Calculated properties

According to r2SCAN+D4, (PBrCl2)(POCl3) (P-1) has a net spin moment of 0.00 Bohr magnetons per atom.

According to r2SCAN meta-GGA, ScIrAl (No. 189) has a net spin moment of 0.00 Bohr magnetons per atom.

According to r2SCAN+rVV10, Ru2MnSb (No. 225) has a maximum on-site magnetic moment of 3.83 μ_B, a μ_0M of 0.00 T, a magnitude of the spin polarisation of the Fermi-level density of states of 0.0 % and an energy by which FM order is favored over the best competing order of -10 meV per magnetic atom. When Ru2MnSb (Fm-3m) is measured, the ordered moment is 4.4 μB (for Mn, neutron diffraction).

At the GGA-PBEsol level, ZrIrPtCu (Pmmm) shows a logarithmically averaged phonon energy ħω_log of 14.8 meV and a λ⟨ω²⟩ of 33 meV².